First-principles data

optB88-vdW predicts that a (110) film of SrF2 (about 8 Å thick, with Ca for the outermost Sr) has a theoretical lowest direct bandgap of 5.659 eV. HSE06@PBE predicts that a two-dimensional crystal of GaS in R-3m, no. 166 (2-layer slab) has a theoretical lowest direct bandgap of 2.872 eV. In experiments on GaS (3-layer polytype, R-3m), the band gap is 2.55 eV (film, room-temperature photoluminescence). HSE03 gives a (11-20)-oriented surface of ordered Cd0.5Zn0.5S in R3m, no. 160 (slab thickness = 6.0 Å) a theoretical lowest direct bandgap of 2.833 eV. HSEsol gives a (100)-oriented surface of ordered ZnS0.8Te0.2 in I-4m2, no. 119 (slab thickness = 7.8 Å) (remark: doubtful: the cells may differ in a second way, such as a distortion that only some of them made, so their differences needn't come from the stated change) a theoretical lowest direct bandgap of 2.365 eV. HSE06@PBE predicts that a (11-20)-oriented surface of Al2As3Ga in P3m1, no. 156 (slab thickness = 8.0 Å) has a theoretical lowest direct bandgap of 2.078 eV. HSE06 predicts that the (001) surface of rock-salt PbTe in Fm-3m (16.1 Å film) has a theoretical lowest direct bandgap of 1.193 eV. Experimentally, bulk PbTe (rocksalt, Fm-3m) has a smallest direct gap of 0.32 eV (300 K). PW91 predicts that a (11-20) slab of ordered Ga0.5Al0.5N (≈8-Å-thick layer) has a theoretical lowest direct bandgap of 2.178 eV. r²SCAN+D3(BJ) predicts that a sheet of InS in P-6m2 (4 layers) has a theoretical lowest direct bandgap of 1.482 eV. Measurements on bulk InS (orthorhombic, Pnnm) find a smallest direct gap of 2.58 eV (single crystal, 10 K, optical absorption). rev-vdW-DF2 predicts that a two-dimensional crystal of ordered InTe0.5Se0.5 in R3m, no. 160 (2-layer slab) has a theoretical lowest direct bandgap of 0.801 eV. HSE06@PBE predicts that stishovite (O2Si) in P42/mnm, no. 136 has a theoretical lowest direct bandgap of 7.514 eV. Experimentally, O2Si (P42/mnm) has an optical gap of 8.75 eV (single crystal, 290 K, optical absorption threshold). HSE06 gives rock-salt CsF a theoretical lowest direct bandgap of 7.512 eV. HSE06@PBE predicts that monoclinic Ga2O3 has a theoretical lowest direct bandgap of 4.312 eV. In experiments on Ga2O3 (C2/m), the smallest direct gap is 4.9 eV (β, ARPES). PBE gives a (110) film of InSb (about 11 Å thick, with Bi for the outermost Sb) a theoretical lowest direct bandgap of 0.587 eV. LDA+U gives the (110) surface of beta-Zn2V2O7 in C2/m (5.0 Å film) a theoretical lowest direct bandgap of 2.696 eV. PBEsol gives the (110) surface of anatase TiO2 in I41/amd (5.3 Å film) a theoretical lowest direct bandgap of 2.888 eV. Measurements on bulk TiO2 (anatase, I41/amd) find a smallest direct gap of 3.5 eV. HSE06@PBE gives AlAs2Ga2P in P3m1, no. 156 a theoretical lowest direct bandgap of 1.543 eV. HSE06@PBE gives a (100)-oriented surface of AsBInP in Pmn21, no. 31 (slab thickness = 5.5 Å) a theoretical lowest direct bandgap of 1.056 eV. HSE06@PBE predicts that a (100)-oriented surface of gamma-NOTa (slab thickness = 12.4 Å) has a theoretical lowest direct bandgap of 3.938 eV. In the lab, bulk NOTa (C2/m) shows a smallest direct gap of 2.59 eV (powder, optical). HSE06 gives a (11-20)-oriented surface of 9R-SZn (slab thickness = 5.6 Å) a theoretical lowest direct bandgap of 4.026 eV. In experiments on bulk SZn (zincblende, F-43m), the band gap is 3.8 eV (direct). HSE06@PBE gives a (100)-oriented surface of ordered Na0.5Li0.5C in Imm2, no. 44 (slab thickness = 4.1 Å) a theoretical lowest direct bandgap of 5.020 eV. HSE06@PBE gives CdMoO6Te in P-421m, no. 113 a theoretical lowest direct bandgap of 4.646 eV. Experiment gives it a band gap of 3.59 eV (tetragonal). HSE06@PBE gives a (110) slab of S2Si (approx. thickness 10 Å, O instead of the outermost S) a theoretical lowest direct bandgap of 4.408 eV. HSE03 predicts that a (010)-oriented surface of AlAs3GaIn3N2 in Cm, no. 8 (slab thickness = 5.8 Å) has a theoretical lowest direct bandgap of 1.028 eV. LDA predicts that a two-dimensional crystal of SSeW in Imm2, no. 44 (2-layer slab) has a theoretical lowest direct bandgap of 1.550 eV. Experimentally, SSeW (alloy, P63/mmc) has an optical gap of 1.77 eV (1 layer, micro-photoluminescence peak).